First-principles data

According to DFT-PBEsol, In2GeS (Pmm2) has a volume per atom of 27.4 A^3/atom.
According to hybrid DFT (HSE06), BeHg3Te4 (I-42m) has a volume per atom of 31.5 A^3/atom.
According to hybrid DFT (HSE06), Zn2MnPN4 (Amm2) has a volume per atom of 10.7 A^3/atom.
At the MS1 level, RaPbCl6 (R-3) shows a volume per atom of 29.5 A^3/atom.
At the DFT (r2SCAN) level, Ag2ZnGeS2Se2 (Fmm2) shows a volume per atom of 23.1 A^3/atom.
According to DFT-PBEsol, Ti8C2N3 (C2/m) has a volume per atom of 11.6 A^3/atom.
At the SevenNet-l3i5+D3(BJ) (machine-learned potential) level, C8H6N2O2S4 (P-1) shows a volume per atom of 12.4 A^3/atom. As measured, C8H6N2O2S4 (P-1) has a volume of 12.81 Å³/atom (298 K, diffraction).
According to MACE-MPA-0 (machine-learned potential), Cu4ZrSnO6 (Cm) has a volume per atom of 13.1 A^3/atom.
At the r²SCAN+D3(BJ) level, ScSiSe3 (R-3) shows a volume per atom of 24.2 A^3/atom.
According to DFT (r2SCAN), CrAg3Te4 (Imm2) has a volume per atom of 29.5 A^3/atom.
According to DFT (r2SCAN), CoIrGe2 (P21) (+1.6% uniaxial deformation along [001]) has a volume per atom of 13.8 A^3/atom.
According to DFT-PBEsol, Pd8InSn2 (C2/m) has a volume per atom of 16.0 A^3/atom.
According to DFT (r2SCAN), NiAg3O6 (Cmmm) has a volume per atom of 12.4 A^3/atom.
According to DFT (r2SCAN), Nb6C5As (P-31m) has a volume per atom of 12.3 A^3/atom.
At the DFT-PBEsol level, Ta5Cr (P-3m1) shows a volume per atom of 16.6 A^3/atom.
At the SevenNet-l3i5 (machine-learned potential) level, V3Cr2C2N3 (R3m) shows a volume per atom of 8.9 A^3/atom.
According to r²SCAN+rVV10, Sr2CuAuIn4 (Amm2) has a volume per atom of 24.6 A^3/atom.
According to hybrid DFT (HSE06), Sc3Cu4 (I4/mmm) has a volume per atom of 16.7 A^3/atom.
At the DFT (r2SCAN) level, PtCo3 (Pm-3m) shows a volume per atom of 12.2 A^3/atom.
At the HSE06+D3(BJ) level, C4H5BrN2O (P-1) (pressurized to 3 GPa) shows a volume per atom of 9.4 A^3/atom. In the lab, C4H5BrN2O (P-1) at ambient pressure shows a volume of 11.53 Å³/atom (293 K, diffraction).
According to rev-vdW-DF2, InS (P63/mmc) (pressurized to 2 GPa) has a volume per atom of 25.3 A^3/atom. Experiment gives InS (Pnnm) at ambient pressure a volume of 23.29 Å³/atom (diffraction).
According to SevenNet-0 (machine-learned potential), Zn2Pd3Pt3 (Pmmm) has a volume per atom of 15.2 A^3/atom.
According to hybrid DFT (HSE06), V11Mo (Immm) (remark: doubtful: it relaxed to a cell whose proportions differ from the given one's by over 8%) has a volume per atom of 13.3 A^3/atom.
According to DFT-PBEsol, MnPtCoSn (F-43m) has a volume per atom of 14.7 A^3/atom.
According to DFT (r2SCAN), Na2TiN2 (P-3m1) has a volume per atom of 15.0 A^3/atom.
According to MACE-MPA-0 (machine-learned potential), In3GaP2Sb2 (Amm2) has a volume per atom of 29.7 A^3/atom.
At the hybrid DFT (HSE06) level, MgC4O4 (I41/amd) shows a volume per atom of 11.4 A^3/atom.
According to DFT-PBEsol, Sn3GeTe4 (R3m) has a volume per atom of 30.3 A^3/atom.
At the DFT (r2SCAN) level, ZnScAlTe4 (I-4) shows a volume per atom of 33.7 A^3/atom.
According to PET-MAD-S 1.6 (machine-learned potential), Nb4Co3Ni3Cu2 (Pm) (under biaxial strain of -1.6% in the (001) plane) has a volume per atom of 12.6 A^3/atom.
According to r²SCAN+D3(BJ), C5H10N2O6 (P21) (pressurized to 2 GPa) has a volume per atom of 7.9 A^3/atom. Experiment gives C5H10N2O6 (P21) at ambient pressure a volume of 9.01 Å³/atom (80 K, diffraction).
At the DFT-PBEsol level, Sc5In3 (I4/mmm) shows a volume per atom of 22.0 A^3/atom.